Computed values

At the GGA-PBEsol level, NaNbO3 (space group R3m) (+0.8% uniaxial strain along [0001]) shows an energy relative to the unstrained cell of 0.367 meV/atom and a uniaxial stress, positive in tension of 1.322 GPa.

According to GGA-PBEsol, SrSO3 (space group P21/m) (remark: without LO-TO splitting) has a highest zone-center phonon of 941 cm⁻¹.

At the r2SCAN meta-GGA level, Zr3TiO6Te2 (space group Pm) (+0.8% biaxial strain in the (010) plane) shows a longest distance from Te to its first shell of neighbours of 2.903 Å.

According to GGA-PBEsol, Ruddlesden–Popper Sr3Ti2O7 (space group I4/mmm) has a volume of 12.8 Å³ per atom. Experimentally, Sr3Ti2O7 (I4/mmm) has a volume of 12.92 Å³/atom (diffraction).

According to GGA-PBE, rhombohedral BTO (-1.5% strain along the [0001] axis, no transverse cell relaxation) has a mean distance to the nearest neighbour of 2.061 Å, a shortest distance from Ba to its first shell of neighbours of 2.787 Å and a longest distance from Ba to its first shell of neighbours of 2.938 Å.

According to PET-OMat-S (machine-learned potential), Ir3Co7 (space group P3m1) (under biaxial strain of +0.5% in the (0001) plane) has a volume of 12.3 Å³ per atom.

At the PET-OMat-S (machine-learned potential) level, Cd5Hg2S7 (space group R3m) shows a formation energy of -0.50 eV per atom.

According to GGA-PBEsol, cubic SrHfO3 (space group Pm-3m) (remark: without LO-TO splitting) has a highest zone-center phonon of 597 cm⁻¹.

According to PW91, cadmium pyroantimonate (Cd2Sb2O7) (space group C2/m) has a theoretical smallest direct gap of 1.429 eV.

According to rigid-ion Morse (force field), rock-salt CoO (space group Fm-3m) (remark: not the ground state) has a volume of 9.5 Å³ per atom. As measured, it has a volume of 9.65 Å³/atom (diffraction).

At the r2SCAN meta-GGA level, RbAgO (space group I4/mmm) (under biaxial strain of -1% in the (001) plane) shows a lattice constant a of 9.936 Å, a lattice constant c of 5.838 Å, a density of 4.825 g/cm³, a mean distance to the nearest neighbour of 2.295 Å, a shortest distance from O to its first shell of neighbours of 2.046 Å and a longest distance from O to its first shell of neighbours of 2.046 Å. In the lab, unstrained RbAgO (I4/mmm) shows a = 10.025, c = 5.67 Å (diffraction).

At the PBE+D3 level, cubic strontium fluoride (space group Fm-3m) shows a formation energy of -3.96 eV per atom. Measurements on it find a formation enthalpy of -1218 kJ/mol (298 K).

At the GFN1-xTB (tight binding) level, GaB7N8 (space group Imm2) (1 GPa) shows an electron effective mass of 0.82 electron masses.

At the DFT-LDA level, a 2D slab of ZrSSe shows a mean in-plane Young's modulus of the sheet of 72.94 N/m.

At the r2SCAN meta-GGA level, fcc niobium metal shows a density of states within about 0.2 eV of the Fermi level of 1.352 states/eV per atom and a mean Fermi velocity of 5.359 10⁵ m/s.

According to GGA-PBEsol, TiGeO4 (space group Cmmm) (on the lattice of ZrGeO4) (remark: without LO-TO splitting) has a highest zone-center phonon of 671 cm⁻¹.

At the PET-MAD-S 1.6+D3(BJ) (machine-learned potential) level, HfPtS4 (space group P2/m) shows a formation energy of -1.12 eV per atom.

At the GGA-PBEsol level, hcp Co (space group P63/mmc) (+1% uniaxial strain along [0001]) shows a lattice constant a of 2.448 Å, a lattice constant c of 4.002 Å, a density of 9.421 g/cm³, a mean distance to the nearest neighbour of 2.448 Å, a shortest distance from Co to its first shell of neighbours of 2.448 Å and a longest distance from Co to its first shell of neighbours of 2.450 Å. Experiment gives unstrained Co (P63/mmc) a density of 8.71 g/cm³ (288 to 293 K). Experiment gives unstrained Co (α, hcp, P63/mmc) a = 2.502, c = 4.059 Å.

According to GGA-PBE, Na2TaNbO6 (space group Fm-3m) (at 2.5 GPa) has a theoretical band gap of 2.09 eV.

At the PET-MAD-S 1.6 (machine-learned potential) level, Hf3W3Sb2 (space group R32) shows an elastic constant C44 of 89.43 GPa.

According to GGA-PBE, KGeAsCl2 (space group P-6m2) (3 GPa) has a change in volume of -9.290 %.

According to GGA-PBEsol, HfZr (space group Pm-3m) has a density of states within about 0.2 eV of the Fermi level of 1.745 states/eV per atom, a mean Fermi velocity of 3.911 10⁵ m/s and an energy relative to the CuPt type structure of 63.87 meV/atom.

At the rigid-ion Morse (force field) level, Sn3GeO8 (space group P2/m) shows a volume of 11.3 Å³ per atom.

At the r2SCAN meta-GGA level, KSrNbPO6 (space group F-43m) shows a density of 5.291 g/cm³, a mean distance to the nearest neighbour of 1.952 Å, a lattice constant a of 7.578 Å and a mean distance from the P site to its 6 nearest neighbours of 1.727 Å.